{"compound": "Mo4 Ta1 W5", "space_group": "P4/mmm, tetragonal", "method": "EAM (force field)", "volume [Å³ per atom]": 16.1}
{"compound": "Au1 Zr8", "space_group": "I4/mmm, tetragonal", "method": "MACE-MPA-0 (machine-learned potential)", "remark": "doubtful: it relaxed to a cell whose proportions differ from the given one's by over 8%", "volume [Å³ per atom]": 22.3}
{"compound": "Hf1 Ir3 Mo1 Ti3", "space_group": "C2/c, monoclinic", "method": "MACE-MPA-0 (machine-learned potential)", "volume [Å³ per atom]": 15.7}
{"compound": "ordered TiRu2Sn0.5Ge0.5", "space_group": "P4/mmm, tetragonal", "method": "PET-MAD-S 1.6 (machine-learned potential)", "volume [Å³ per atom]": 14.6}
{"compound": "monoclinic NiWO4", "lab value": "volume 10.65 Å³/atom (diffraction)", "method": "MACE-MPA-0 (machine-learned potential)", "remark": "not the ground state", "volume [Å³ per atom]": 11.3}
{"compound": "hcp Au", "space_group": "P6_3/mmc, hexagonal", "lab value": "volume 17.77 Å³/atom (diffraction)", "method": "r²SCAN", "volume [Å³ per atom]": 17.6}
{"compound": "Sn1 Te2", "space_group": "P4_2/nmc, tetragonal", "method": "vdW-DF3-opt2", "remark": "doubtful: it relaxed to a cell whose proportions differ from the given one's by over 8%", "volume [Å³ per atom]": 35.7}
{"compound": "Ni1 Si1 Sr1", "space_group": "P2_13, cubic", "method": "r²SCAN", "volume [Å³ per atom]": 20.7}
{"compound": "Co3 Ge2 Zn2", "space_group": "R-3m, rhombohedral", "method": "r²SCAN", "volume [Å³ per atom]": 12.6}
{"compound": "Al2 Mo5", "space_group": "R-3m, rhombohedral", "method": "r²SCAN", "volume [Å³ per atom]": 15.4}
{"compound": "Ir1 V7", "space_group": "Im-3m, cubic", "method": "mBEEF", "remark": "doubtful: the cell isn't fully relaxed", "volume [Å³ per atom]": 13.1}
{"compound": "Cl1 I1 Pb1", "space_group": "P4/nmm, tetragonal", "method": "HSE", "volume [Å³ per atom]": 31.1}
{"compound": "Al2 H2 O10 Se1 Te1", "space_group": "C2, monoclinic", "method": "SCAN+rVV10", "volume [Å³ per atom]": 10.7}
{"compound": "Ca2 Fe1 O6 Sr1", "space_group": "I4/m, tetragonal", "method": "r²SCAN", "remark": "doubtful", "volume [Å³ per atom]": 13.0}
{"compound": "Al4 Cu1 Ni2", "space_group": "Cm, monoclinic", "method": "SevenNet-0 (machine-learned potential)", "volume [Å³ per atom]": 13.5}
{"compound": "Au3 Bi1 Na2 Rb1 Sb1", "space_group": "R3m, rhombohedral", "method": "HSE", "volume [Å³ per atom]": 28.2}
{"compound": "P2 Sb1 Sn4", "space_group": "R-3m, rhombohedral", "method": "r²SCAN", "volume [Å³ per atom]": 25.3}
{"compound": "PtPdNi2Si4", "space_group": "Pm", "method": "r²SCAN", "volume [Å³ per atom]": 13.5}
{"compound": "FeCo5Al4", "space_group": "P4/mmm", "method": "r²SCAN", "volume [Å³ per atom]": 11.4}
{"compound": "Ta5Nb3Co8", "space_group": "Cm", "method": "GGA-PBEsol", "volume [Å³ per atom]": 13.9}
{"compound": "Mo2 V9", "space_group": "C2/m, monoclinic", "method": "GGA-PBEsol", "volume [Å³ per atom]": 13.4}
{"compound": "CaY2TiP4", "space_group": "P2/m", "method": "r²SCAN", "volume [Å³ per atom]": 21.1}
{"compound": "Ga1 In5 S3 Se3", "space_group": "Cm, monoclinic", "method": "r²SCAN+D3(BJ)-ATM", "volume [Å³ per atom]": 27.4}
{"compound": "Mo1 Pd1 Ti2", "space_group": "Fm-3m, cubic", "method": "PET-MAD-S 1.6 (machine-learned potential)", "volume [Å³ per atom]": 15.5}